DFT results

- magnesium metatitanate, thin film exposing the (0001) face, slab thickness of about 9 Å: hybrid DFT (HSE06) calculated direct gap E_g,dir 3.695 eV
- WMo3S8 in Pm: PBE+D3(BJ) calculated direct gap E_g,dir 1.200 eV
- rhombohedral NbLiS3 in R3c: HSE06@PBE calculated direct gap E_g,dir 1.874 eV
- monoclinic MgCaH4 in P21/m, (100) surface, 11.5 Å thin film: HSE06@PBE calculated direct gap E_g,dir 4.191 eV
- monoclinic AlGa3P2As2 in Cm, (010) surface, 4.0 Å thin film: HSE06@PBE calculated direct gap E_g,dir 2.656 eV
- rhombohedral BiSbSe2Te in R3m, free-standing 2D crystal, 3-layer slab: HSE03 calculated direct gap E_g,dir 0.730 eV; vs experiment: bulk BiSbSe2Te (tetradymite solid solution, R-3m): band gap = 0.3 eV (77 K, scanning tunneling spectroscopy)
- GaAl5N6 in P31m: PBE0@PBE calculated direct gap E_g,dir 5.600 eV
- orthorhombic ZnMg2O3 in Immm, (001) surface, 9.1 Å thin film: hybrid DFT (HSE06) calculated direct gap E_g,dir 2.756 eV
- tetragonal ordered PbS0.5Se0.5 in P4/nmm, (100) surface, 4.3 Å thin film: HSE06@PBE calculated direct gap E_g,dir 2.378 eV; vs experiment: bulk PbS0.5Se0.5 (alloy, Fm-3m): band gap = 0.33 eV (300 K)
- monoclinic aluminium tantalate in C2/m, (100) surface, 17.4 Å thin film: HSE06@PBE calculated direct gap E_g,dir 5.851 eV
- orthorhombic boron nitride in Fmm2, free-standing 2D crystal, 2-layer slab: LAK calculated direct gap E_g,dir 5.132 eV; vs experiment: BN (hexagonal (h-BN), P63/mmc): smallest direct gap = 6.4 eV (film, 300 K, photocurrent spectroscopy)
- diamond (carbon), (110) surface, hydrogen-terminated film, 3.8 Å thick: SCC-DFTB+LJ (tight binding) calculated direct gap E_g,dir 8.558 eV; vs experiment: bulk C (Fd-3m): smallest direct gap = 7.3 eV (ultraviolet reflectance with Kramers-Kronig analysis)
- TlSe-type thallium indium ditelluride: DFT-LDA calculated direct gap E_g,dir 0.589 eV
- tetragonal ordered Mg0.5Zn0.5F2 in P-421m: PBEsol+D3(BJ) calculated direct gap E_g,dir 4.852 eV
- ordered Sn0.5Si0.5O2, thin film exposing the (010) face, approximately 9 Å in thickness, {100}-oriented in the parent tetragonal frame, selenium in place of the outermost oxygen: DFT (PBEsol) calculated direct gap E_g,dir 0.809 eV
- rhombohedral Sb2SSeTe in R3m: HSE06@PBE calculated direct gap E_g,dir 0.840 eV